Computed values

hawleyite (cadmium monosulfide) (-1% biaxial strain in the (001) plane) was studied in PBEsol, where its volume per atom equals 24.5 Å3/atom. In the lab, unstrained CdS (F-43m) shows a volume of 24.81 Å³/atom (diffraction).
Nb6PtPd (No. 123) (-0.5% biaxial strain in the (110) plane) was studied in PET-OMAD-S (machine-learned potential), where its volume per atom equals 16.7 Å3/atom.
anti-CdI2-type ditantalum carbide (+1.2% biaxial strain in the (0001) plane) was studied in LDA, where its volume per atom equals 13.5 Å3/atom. Experiment gives unstrained Ta2C (P-3m1) a volume of 13.77 Å³/atom (293 K, diffraction).
Within r2SCAN, A15 Cr3Ge (-3% uniaxial strain along [110]) is found to have a volume per atom of 11.6 Å3/atom.